Within PBEsol, Ti4Co7Ge6 [Im-3m] (at 4 GPa) is found to have a lattice constant a of 7.510 Å, a density of 8.152 g/cm³, a mean distance to the nearest neighbour of 2.419 Å, a shortest distance from Ti to its first shell of neighbours of 2.655 Å, a longest distance from Ti to its first shell of neighbours of 2.696 Å and a change in volume of -1.951 %. A two-dimensional crystal of lead(II) selenite (isotropic in-plane strain of +1.5%) was studied in PBEsol, where its calculated smallest direct gap equals 3.779 eV. lithium hydride [Fm$\bar{3}$m] was studied in r2SCAN, where its volume equals 8 Å³/atom. As measured, it has a volume of 8.45 Å³/atom (diffraction). Within PBEsol, Pt$_2$RhCu$_9$ [P4/mmm] is found to have a density of states within about 0.4 eV of the Fermi level of 0.556 states/eV per atom. A sheet of SnSb2S2Te2 (-1% biaxial strain in its plane) was studied in HSE06@PBE (remark: doubtful), where its electron affinity equals 4.0 eV. NbMnGe [P$\bar{6}$2m] was studied in PBEsol, where its volume equals 14 Å³/atom. When it is measured, the volume is 14.94 Å³/atom (diffraction). Within r2SCAN, Hg$_3$SeTe$_2$ [C222] is found to have a density of 8.633 g/cm³, a mean distance to the nearest neighbour of 2.804 Å, a lattice constant a of 4.583 Å, a lattice constant b of 7.715 Å, a lattice constant c of 10.18 Å and a mean distance from the Hg site to its 4 nearest neighbours of 2.827 Å. Al$_4$P$_2$AsSb [Pmm2] was studied in PBE+D3, where its hole mass (harmonic mean over directions) equals 0.365 m_e. TiCoAgAl [P4mm] was studied in EAM (force field) (remark: doubtful: it relaxed to a cell whose proportions differ from the given one's by over 8%; without LO-TO splitting), where its highest zone-center phonon frequency equals 277 cm-1. κ-AlCo3C [Pm-3m] (on the lattice of MgCo3C) was studied in TPSS, where its net magnetic moment equals 0.4 μB/atom. potassium trifluorostannate(II) [Pm$\bar{3}$m] was studied in PET-OMat-S (machine-learned potential), where its lowest optical phonon at the zone centre (negative if imaginary) equals -151.3 cm⁻¹. AgCoSnO$_4$ [Imma] was studied in PBE+U, where its lattice constant a equals 5.930 Å, its lattice constant b equals 6.580 Å and its lattice constant c equals 8.779 Å. Ho$_3$ScN$_4$ [Pm$\bar{3}$m] was studied in SevenNet-l3i5 (machine-learned potential) (remark: not the ground state), where its lowest optical phonon at the zone centre (negative if imaginary) equals 86.84 cm⁻¹. A sheet of WMoTe4 (-1% biaxial strain in its plane) was studied in PBEsol, where its electron affinity equals 3.6 eV. WS2 [Pa-3] (at 3 GPa) was studied in rev-vdW-DF2, where its density of states within about 0.4 eV of the Fermi level equals 1.014 states/eV per atom and its enthalpy relative to the R3m structure equals 644.0 meV/atom. Within PBEsol, nitratine (nitrate of soda) (+2.4% biaxial strain parallel to (0001), zero out-of-plane strain) is found to have a calculated smallest direct gap of 3.233 eV. Ta$_2$MoCo$_9$ [R$\bar{3}$m] (-1.6% [0001] uniaxial strain) was studied in EAM (force field), where its volume equals 12 Å³/atom. HgPbSe$_2$ [P3m1] was studied in PBE+D3, where its calculated band gap equals 0.6 eV. K$_2$CdZnP$_2$ [P$\bar{6}$m2] was studied in r2SCAN, where its formation energy equals -0.5 eV/atom. Within PET-OMat-S (machine-learned potential), CdMnO$_2$ [C2/m] (remark: doubtful) is found to have a bulk modulus of 131 GPa. ordered Ta$_{0.5}$Nb$_{0.5}$N [P4/mmm] was studied in PBE, where its elastic constant C13 equals 147.8 GPa, its elastic constant C33 equals 663.2 GPa, its elastic constant C44 equals 68.05 GPa, its Poisson's ratio (Hill average) equals 0.332, its longitudinal speed of sound in a polycrystal equals 6.439 km/s and its transverse speed of sound in a polycrystal equals 3.232 km/s. Within r2SCAN, Cu$_2$Al$_2$HfSnO$_8$ [Imm2] is found to have a density of states within about 0.4 eV of the Fermi level of 0.237 states/eV per atom, a spin polarisation near the Fermi level of -60.98 % and a largest spin moment on one atom of 0.199 μB. ordered In$_{1.5}$Ga$_{0.5}$O$_3$ [R3] (-2.4% biaxial strain parallel to (0001), zero out-of-plane strain) was studied in GW (G0W0@PBE), where its calculated smallest direct gap equals 3.236 eV. Cd$_2$SnSiN$_4$ [Pc] was studied in MACE-MPA-0 (machine-learned potential), where its volume equals 14 Å³/atom.